rock-salt tantalum carbide (No. 225) (under 6 GPa pressure) was studied in GGA-PBEsol, where its cell parameter a equals 4.414 angstrom, its density equals 14.90 g cm⁻³, its mean nearest-neighbour distance equals 2.207 angstrom, its d_min(Ta–first shell) equals 2.207 angstrom, its longest Ta–X distance (X = first-shell neighbor) equals 2.207 angstrom and its ΔV/V0 equals -1.665 %. In the lab, TaC (cubic, Fm-3m) at ambient pressure shows a density of 14.65 g/cm³ (single crystal, 298 K). In the lab, TaC (fcc, Fm-3m) at ambient pressure shows a = 4.465 Å. Within GGA-PBEsol, hcp magnesium (remark: doubtful: the k-mesh, or the interpolation on it, may be too coarse) is found to have a cell parameter a of 3.169 angstrom and a c-axis length of 5.171 angstrom. Experimentally, it has a = 3.203, c = 5.2 Å (hcp). GaB2P3 (No. 156) was studied in GGA-PBEsol, where its cell parameter a equals 3.392 angstrom, its c-axis length equals 8.513 angstrom, its density equals 3.607 g cm⁻³ and its mean nearest-neighbour distance equals 2.018 angstrom. rock-salt cadmium oxide (under 8 GPa pressure) was studied in r²SCAN, where its cell parameter a equals 4.631 angstrom, its density equals 8.587 g cm⁻³, its mean nearest-neighbour distance equals 2.316 angstrom, its d_min(Cd–first shell) equals 2.316 angstrom, its longest Cd–X distance (X = first-shell neighbor) equals 2.316 angstrom and its ΔV/V0 equals -4.694 %. In experiments on CdO (Fm-3m) at ambient pressure, a = 4.7 Å. In experiments on CdO (halite, Fm-3m) at ambient pressure, the density is 8.27 g/cm³ (calculated from molar volume). AgCuAl3 (No. 156) was studied in GGA-PBEsol, where its cell parameter a equals 4.217 angstrom, its c-axis length equals 5.190 angstrom, its density equals 5.243 g cm⁻³ and its mean nearest-neighbour distance equals 2.503 angstrom. Within GGA-PBEsol, BeTe (F-43m) (at 4 GPa) is found to have a cell parameter a of 5.500 angstrom, a density of 5.455 g cm⁻³, a mean nearest-neighbour distance of 2.381 angstrom, a d_min(Te–first shell) of 2.381 angstrom, a longest Te–X distance (X = first-shell neighbor) of 2.381 angstrom and a ΔV/V0 of -5.655 %. When BeTe (sphalerite, F-43m) at ambient pressure is measured, a = 5.626 Å (298 K). When BeTe (zincblende, F-43m) at ambient pressure is measured, the density is 5.09 g/cm³ (calculated (X-ray) density). hexagonal zinc sulfide (under biaxial strain of +2% in the (0001) plane) was studied in GGA-PBEsol, where its cell parameter a equals 3.854 angstrom, its c-axis length equals 6.126 angstrom, its density equals 4.106 g cm⁻³, its mean nearest-neighbour distance equals 2.329 angstrom, its d_min(Zn–first shell) equals 2.329 angstrom and its longest Zn–X distance (X = first-shell neighbor) equals 2.343 angstrom. Experiment gives unstrained ZnS (hexagonal, P63mc) a = 3.82, c = 6.26 Å. Experiment gives unstrained ZnS (wurtzite 2H, P63mc) a density of 4.09 g/cm³ (X-ray density). zinc oxide (under biaxial strain of +1.6% in the (0001) plane) was studied in GGA-PBEsol, where its cell parameter a equals 3.289 angstrom, its c-axis length equals 5.140 angstrom, its density equals 5.612 g cm⁻³, its mean nearest-neighbour distance equals 1.985 angstrom, its d_min(O–first shell) equals 1.985 angstrom and its longest O–X distance (X = first-shell neighbor) equals 1.991 angstrom. In the lab, unstrained ZnO (P63mc) shows a density of 5.61 g/cm³ (theoretical density). In the lab, unstrained ZnO (hexagonal, P63mc) shows a = 3.249, c = 5.205 Å. NaCl-type strontium telluride (under biaxial strain of +2.4% in the (111) plane) was studied in GGA-PBEsol, where its cell parameter a equals 6.664 angstrom, its density equals 4.838 g cm⁻³, its mean nearest-neighbour distance equals 3.332 angstrom, its d_min(Sr–first shell) equals 3.332 angstrom, its longest Sr–X distance (X = first-shell neighbor) equals 3.332 angstrom and its lattice strain perpendicular to the (111) planes equals -2.262 %. Experiment gives unstrained SrTe (rock salt, Fm-3m) a = 6.65 Å. Experiment gives unstrained SrTe (rock-salt, Fm-3m) a density of 4.83 g/cm³. V (Im-3m) (at 16 GPa) was studied in GGA-PBEsol, where its cell parameter a equals 2.889 angstrom, its density equals 7.013 g cm⁻³, its mean nearest-neighbour distance equals 2.502 angstrom, its d_min(V–first shell) equals 2.502 angstrom, its longest V–X distance (X = first-shell neighbor) equals 2.502 angstrom and its ΔV/V0 equals -6.916 %. In the lab, V (bcc, Im-3m) at ambient pressure shows a = 3.024 Å and a density of 6.1 g/cm³. rutile germanium dioxide (No. 136) was studied in GGA-PBEsol, where its cell parameter a equals 4.421 angstrom, its c-axis length equals 2.883 angstrom, its density equals 6.165 g cm⁻³, its mean nearest-neighbour distance equals 1.883 angstrom, its d_min(Ge–first shell) equals 1.883 angstrom and its longest Ge–X distance (X = first-shell neighbor) equals 1.915 angstrom. Measurements on it find a = 4.39, c = 2.86 Å (rutile) and a density of 6.24 g/cm³ (tetragonal). Within GGA-PBEsol, cubic BaF2 (Fm-3m) is found to have a cell parameter a of 6.131 angstrom, a density of 5.054 g cm⁻³, a mean nearest-neighbour distance of 2.655 angstrom, a d_min(Ba–first shell) of 2.655 angstrom and a longest Ba–X distance (X = first-shell neighbor) of 2.655 angstrom. In the lab, BaF2 (Fm-3m) shows a = 6.2 Å and a density of 4.9 g/cm³ (CaF2 type, powder, 300 K, X-ray diffraction).